First-principles data

## As4 Ge1 Sr2 in #122
r2SCAN+rVV10 results
K$_0$: 43 GPa

## B10 Be2 Sc1 Zr5 in #38
DFT (r2SCAN) results
K$_0$: 211 GPa

## C2 Lu1 Ta1 in #166
DFT (r2SCAN) results
K$_0$: 231 GPa

## B2 N1 Ta2 in #187
DFT-PBEsol results
K$_0$: 331 GPa

## Mg2 Zn1 in #58
DFT (r2SCAN) results
K$_0$: 46 GPa

## Al1 As1 Si1 in #31
DFT (r2SCAN) results
K$_0$: 81 GPa

## Au1 In3 Te5 in #21
r2SCAN+rVV10 results
K$_0$: 33 GPa

## CsKI2 in P4/mmm
r2SCAN+rVV10 results
K$_0$: 12 GPa

## Ga1 Mn1 O3 in #51
DFT (r2SCAN) results
K$_0$: 111 GPa

## Ca6 Fe1 N5 in #193
DFT (r2SCAN) results
K$_0$: 83 GPa

## Cr2 N3 Zn1 in #71
DFT (r2SCAN) results
K$_0$: 234 GPa

## Au2 Bi3 in #194
r2SCAN+rVV10 results
K$_0$: 81 GPa

## C1 Re8 W1 in #156
DFT (r2SCAN) results
K$_0$: 382 GPa

## SrLa2Bi2O2 in I4/mmm
DFT (r2SCAN) results
K$_0$: 51 GPa

## Al9 Co2 Sr1 in #191
DFT (r2SCAN) results
K$_0$: 91 GPa

## semi-Heusler copper manganese antimonide
DFT (r2SCAN) results
K$_0$: 84 GPa
measured: bulk modulus 58.2 GPa (powder, synchrotron XRD in a diamond anvil cell)

## Bi2 Cd1 S2 Se2 in #166
r2SCAN+D4 results
K$_0$: 37 GPa

## Bi6 Po1 Te2 in #164
r2SCAN+D4 results
K$_0$: 36 GPa

## Bi1 In1 Sn2 in #59
r2SCAN+rVV10 results
K$_0$: 54 GPa

## CuAu-ordered copper aluminum diselenide in #115
r2SCAN+rVV10 results
K$_0$: 76 GPa
measured: CuAlSe2 (chalcopyrite, I-42d): bulk modulus 84 GPa

## As2 Ca3 Li2 Mg3 Na1 Sb1 Te3 in #156
DFT (r2SCAN) results
K$_0$: 40 GPa

## Cu5V2O10 in P21/c
r2SCAN+U results
K$_0$: 53 GPa

## NiBe6 in R-3
DFT (r2SCAN) results
K$_0$: 142 GPa

## H3 Rh1 in #63
r2SCAN+rVV10 results
K$_0$: 62 GPa